At the GW (G0W0 from HSE06) level, NaCaAs (space group P-62m) (start: HSE06) shows a computed bandgap of 2.09 eV.
Experiment gives LiB3O5 (Pna21) a band gap of 7.75 eV (298 K, direct). At the r²SCAN level, lithium triborate (LiB3O5) (space group P212121) shows a computed bandgap of 8.59 eV.
When Rh7B3 (P63mc) is measured, the band gap is 0 eV (metallic, no gap). According to r²SCAN, Rh7B3 (space group P63mc) has a computed bandgap of 0.00 eV.
According to DD-r2SCANH with spin-orbit coupling, CaLa4Si3O13 (space group P63) has a computed bandgap of 7.86 eV.
According to r2SCAN+rVV10, Na3Mo2Br9 (space group Cm) has a computed bandgap of 2.36 eV.
At the HSE06 level, Hg2TeBr6 (space group P1) shows a computed bandgap of 1.29 eV.
According to HSE06, La3Cu3As4 (space group I-43d) has a computed bandgap of 0.93 eV.
According to HSE06, Li6Zn4O7 (space group R3) has a computed bandgap of 3.97 eV.
At the PBE level, CeMg2Si2 (space group P4/mmm) shows a computed bandgap of 0.00 eV.
According to HSE06, lanthanum oxyhydroxide (LaO(OH)) (space group P21/m) has a computed bandgap of 5.43 eV.
According to HSE06, yttrium oxyhydroxide (YO(OH)) (space group P21/m) has a computed bandgap of 5.81 eV.
Experiment gives SrPb3 (Pm-3m) a band gap of 0 eV (a metal, no gap). According to r2SCAN+rVV10, SrPb3 (space group Pm-3m) has a computed bandgap of 0.00 eV.
At the HSE06 level, Ag3AsSe3 (space group R3c) shows a computed bandgap of 1.33 eV.
At the r²SCAN level, LiTlPdF6 (space group P-31c) shows a computed bandgap of 1.98 eV.
At the HSE06 level, Tl2PdSnSe4 (space group I4/mcm) shows a computed bandgap of 0.56 eV.
At the PBE level, CeTi2Si2C (space group P4/mmm) shows a computed bandgap of 0.00 eV.
Experimentally, LiCuIn2Se4 (alloy, I-42d) has a band gap of 1.5 eV. At the HSE06 level, LiCuIn2Se4 (space group I-4) shows a computed bandgap of 1.53 eV.
According to r2SCAN+U, Cs2Mn5O9 (space group P-3m1) has a computed bandgap of 0.85 eV.
At the DD-r2SCANH with spin-orbit coupling level, Cs3CuC4 (space group R-3m) shows a computed bandgap of 5.22 eV.
According to r2SCAN+U, iron tetrafluoride (FeF4) (space group Fdd2) has a computed bandgap of 1.86 eV.
At the HSE06 level, half-Heusler LuPtSb (space group F-43m) shows a computed bandgap of 0.53 eV.
According to DD-r2SCANH with spin-orbit coupling, NaSr2ReO6 (space group P21/c) has a computed bandgap of 4.53 eV.
At the HSE06 level, Cs3Na3Sb2 (space group P-4m2) shows a computed bandgap of 0.85 eV.
At the r²SCAN level, K2VAsO5 (space group Pma2) shows a computed bandgap of 1.04 eV.